Q: What does optB88-vdW give for Co2 Ni1 Si6 in P-3m1, #164 (under 8 GPa pressure)?
A: The N(E) within ~0.2 eV of E_F is 0.217 states/eV per atom.

Q: What does PBE give for As2 In5 P3 in R3m, #160?
A: The formation energy from the elements is -0.2 eV per atom.

Q: What does PET-MAD-S 1.6 (machine-learned potential) give for Cl3 F3 Sc2 in P-6m2, #187?
A: The average volume per atom is 16 Å³ per atom.

Task: estimate the GFN1-xTB (tight binding) result for Mo2 S3 Se1 in P3m1, #156 (-1.5% biaxial strain parallel to (0001)) (remark: doubtful: it relaxed to a cell whose proportions differ from the given one's by over 8%).
Answer: average volume per atom 18 Å³ per atom

Q: What does PET-MAD-S 1.6 (machine-learned potential) give for niobium digermanide in I4/mmm, #139?
A: The C44 is 157.4 GPa.

Task: estimate the LDA result for Ni1 Pd1 in R-3m, #166 (+1% biaxial strain parallel to (0001)).
Answer: N(E) within ~0.2 eV of E_F 1.626 states/eV per atom, mean carrier speed at the Fermi energy 2.885 10⁵ m/s, spin polarisation of the electronic states near the Fermi level -71.12 %, maximum local spin moment 0.757 Bohr magnetons, energy relative to the unstrained structure 2.883 meV/atom and mean in-plane stress σ_∥ (positive = tensile) 3.848 GPa

Q: What does r²SCAN+rVV10 give for an atomically thin sheet of Se1 Te1 W1 (in-plane ε_xx = ε_yy = -2.4%)?
A: The valence band maximum below the vacuum level is 4.9 eV.

Q: What does SevenNet-l3i5 (machine-learned potential) give for Bi1 In1 O2 in P63/mmc, #194?
A: The formation energy from the elements is -0.9 eV per atom.

Q: What does SevenNet-0 (machine-learned potential) give for Al3 La2 O9 Y1 in Cmmm, #65 (+1.2% biaxial strain parallel to (001))?
A: The average volume per atom is 11 Å³ per atom.

Task: estimate the PBE+U result for Eu5CuPb3 in P63/mcm.
Answer: a 10.06 angstrom and cell length c 7.039 angstrom

Q: What does LDA give for delafossite CuInO2 in R-3m?
A: The average volume per atom is 13 Å³ per atom.
When CuInO2 (R-3m) is measured, the volume is 13.60 Å³/atom (diffraction).

Q: What does PBE give for Li2TaNbO6 in R-3?
A: The calculated energy gap is 2.8 eV.

Task: estimate the WC result for Ge3 Mo1 Si3 W2 in I4mm, #107 ((001)-plane biaxial strain: +2%, cell clamped out of plane).
Answer: calculated energy gap 0.0 eV

Task: estimate the PBEsol result for O6 Si2 Sn1 in C2, #5 (ε_[001] = +2%, uniaxial).
Answer: average volume per atom 14 Å³ per atom

Q: What does mBJ give for Ag2 Ga1 In1 S4 in I-4, #82 (+5.4% shear deformation between [001] and [100])?
A: The calculated energy gap is 1.7 eV.

Task: estimate the r²SCAN result for 6H-SiC in P63mc (started as P63mc).
Answer: calculated energy gap 2.4 eV
Measurements on it find a band gap of 2.9 eV (6H).